{"compound": "hexagonal Br3CdCs", "system": "(10-10)-oriented surface, 19.8-Å-thick slab", "method": "HSE06@PBE", "computed band gap [eV]": 4.10, "lab value": "bulk Br3CdCs (P63/mmc): optical gap 4.1 eV (experimental value quoted from earlier work)"}
{"compound": "ordered GaTe0.25Se0.25S0.5", "system": "two-dimensional (2D) nanosheet", "method": "HSE06@PBE", "computed band gap [eV]": 2.16}
{"compound": "cubic SZn", "system": "(110)-oriented surface, 5.7-Å-thick slab", "method": "PBE+D3(BJ)", "electron affinity [eV]": 3.58, "lab value": "electron affinity 3.8 eV ((110) face, photoemission ionisation energy minus band gap)"}
{"compound": "MoTi", "space_group": "Cmmm", "system": "(010)-oriented surface, 6.9-Å-thick slab", "method": "PBEsol", "work function [eV]": 4.78}
{"compound": "ordered In0.5Ga0.5Se0.75Te0.25", "space_group": "P3m1", "system": "Sn_Ga (site 2 of 2), 1/8 substitution", "method": "LDA", "remark": "doubtful: the moment doesn't fit the electron count, so bands are partly filled on this k-mesh", "net spin moment of the cell [μB]": 0.548, "largest spin moment on one atom [μB]": 0.110}
{"compound": "AlCuTe2", "space_group": "P-3m1", "system": "Te_Cu[0], 36-atom supercell, referenced to the pure elements", "method": "PBEsol", "formation energy [eV]": 1.17}
{"compound": "Li4Mg4As3P", "space_group": "P-43m", "method": "PBEsol", "bulk modulus [GPa]": 51}
{"compound": "Ag2Cu2Ni8Sb3Sn", "space_group": "I4/mmm", "method": "PBEsol", "formation energy [eV/atom]": -0.10}
{"compound": "ordered CdS0.5Se0.5", "space_group": "R-3m", "system": "(11-20)-oriented surface, 7.9-Å-thick slab", "method": "PBE", "electron affinity [eV]": 4.93}
{"compound": "L12 MnPt3", "space_group": "Pm-3m", "system": "(111)-oriented surface, 6.8-Å-thick slab", "method": "PBE", "mean distance to the nearest neighbour [Å]": 2.752, "distance between the film's outermost nuclei [Å]": 4.624, "shortest distance between two atoms [Å]": 2.731}
{"compound": "CHf2N", "space_group": "R-3m", "system": "Va_Hf[0], supercell of 52 atoms", "method": "PBE", "density of states within about 0.4 eV of the Fermi level [states/eV per atom]": 0.188}
{"compound": "Al3N2P", "space_group": "P3m1", "system": "Li_i[0], supercell of 24 atoms", "method": "PBE", "largest shift of a host atom [Å]": 0.104}
{"compound": "ordered Si0.5Sn0.375Ge0.125", "space_group": "P-43m", "system": "Va_Si[0], 32-atom supercell, referenced to the pure elements", "method": "LDA", "remark": "doubtful: it includes the strain energy of another functional's geometry", "formation energy [eV]": 2.22}
{"compound": "w-AlN", "system": "(10-10)-oriented surface, 8.1-Å-thick slab", "method": "r2SCAN+D3(BJ)", "computed band gap [eV]": 3.07, "lab value": "bulk AlN (hexagonal, P63mc): band gap 6.28 eV (0 K)"}
{"compound": "Sn2Si5Ge", "space_group": "P3m1", "method": "PBEsol", "density of states within about 0.4 eV of the Fermi level [states/eV per atom]": 0.087}
{"compound": "Fe2CoNi", "space_group": "P4/mmm", "method": "PBE", "density of states within about 0.2 eV of the Fermi level [states/eV per atom]": 1.206, "mean Fermi velocity [10⁵ m/s]": 2.321, "spin polarisation near the Fermi level [%]": -74.35, "largest spin moment on one atom [μB]": 2.771}
{"compound": "ordered Mg0.5Zn0.5Br2", "system": "two-dimensional (2D) nanosheet", "method": "revPBE+D3(BJ)", "ionization energy [eV]": 7.02}
{"compound": "ordered Sb2Se1.5Te1.5", "space_group": "Pm", "system": "two-dimensional (2D) nanosheet, layer number N = 1", "method": "r2SCAN+D3(BJ)", "remark": "doubtful", "electron affinity [eV]": 4.63}
{"compound": "tetragonal C2Ca", "system": "(110)-oriented surface, 13.5-Å-thick slab", "method": "r2SCAN", "electron affinity [eV]": 3.38}
{"compound": "Ba2NbO6Ru", "space_group": "Fm-3m", "system": "Y_Ba, 1/8 substitution", "method": "MACE-MPA-0 (machine-learned potential)", "remark": "doubtful", "substitution energy [eV]": 0.06}
{"compound": "diamond-cubic Ge", "space_group": "Fd-3m", "system": "(111) surface, 6.7 Å film, hydrogen-capped", "method": "PBE", "ionization energy [eV]": 4.68}
{"compound": "NbS4Se2W2", "space_group": "Cm", "system": "two-dimensional (2D) nanosheet, layer number N = 1", "method": "PBE+D3(BJ)", "remark": "doubtful", "work function [eV]": 5.73}
{"compound": "monoclinic CoGe", "space_group": "C2/m", "system": "(110) surface, 3.6 Å film", "method": "PBE", "density of states within about 0.2 eV of the Fermi level [states/eV per atom]": 0.955}
{"compound": "half-Heusler NiSiTi", "method": "PBE", "remark": "doubtful", "mean electronic relative permittivity": 21.66}